Computed values

## Ge3SiO8 (space group C2/m)
GLLB-SC results
calculated band gap E_g: 3.85 eV

## MnPbF6 (space group P4/mmm)
GGA-PBE results
calculated band gap E_g: 0.00 eV

## NbSSe (space group P-3m1)
rev-vdW-DF2 results
calculated band gap E_g: 0.00 eV

## ThCr2Si2-type BaPd2As2, +2.4% biaxial strain in the (001) plane
GGA-PBE results
calculated band gap E_g: 0.00 eV
experimental value: unstrained BaPd2As2 (I4/mmm): band gap 0 eV (a metal, no gap)

## rhombohedral Ge1 Mg2 O6 Sn1 (space group R3, rhombohedral), -1% biaxial strain in the (11-20) plane
HSE06@PBE results
calculated band gap E_g: 3.94 eV

## MgZnO2 (space group P-4m2), +1% biaxial strain in the (001) plane
HSE06@PBE results
calculated band gap E_g: 3.59 eV
experimental value: MgZnO2 (alloy, P63mc): band gap 4.5 eV (film)

## hexagonal Ag3 Br1 Cl2 (space group P-6m2, hexagonal)
PBE+D3(BJ) results
calculated band gap E_g: 0.72 eV

## LaRu4P12 (space group Im-3), +1% uniaxial strain along [001]
r²SCAN+D3(BJ)-ATM results
calculated band gap E_g: 0.00 eV
experimental value: unstrained LaRu4P12 (filled skutterudite, Im-3): band gap 0 eV (a metal, no gap)

## Bi1 Sb2 Sc1 Te6, 2D sheet
HSE results
calculated band gap E_g: 1.22 eV

## orthorhombic O6 Pb1 Sr1 Zr2 (space group Pmm2, orthorhombic)
LDA results
calculated band gap E_g: 3.22 eV

## zinc-blende AlP (space group F-43m)
GGA-PBE results
calculated band gap E_g: 1.59 eV
experimental value: band gap 2.45 eV (300 K, indirect)

## SnV2S6, sheet, on the lattice of SnPt2S6
GGA-PBE results
calculated band gap E_g: 0.00 eV

## tetragonal C2 Cr1 Nb1 (space group P4/mmm, tetragonal)
GGA-PBE results
calculated band gap E_g: 0.00 eV

## chalcopyrite zinc germanium diarsenide (space group I-42d, tetragonal), -1% biaxial strain in the (110) plane
GGA-PBEsol results
calculated band gap E_g: 0.21 eV
experimental value: unstrained ZnGeAs2 (chalcopyrite, I-42d): band gap 1.15 eV (at Γ)

## rhombohedral Al2 O6 Sr1 Zr1 (space group R32, rhombohedral)
HSE06@PBE results
calculated band gap E_g: 5.54 eV

## tetragonal Al7 Ba1 Ge1 Sr1 (space group P4mm, tetragonal), +2% biaxial strain in the (001) plane
PBE+D3 results
calculated band gap E_g: 0.00 eV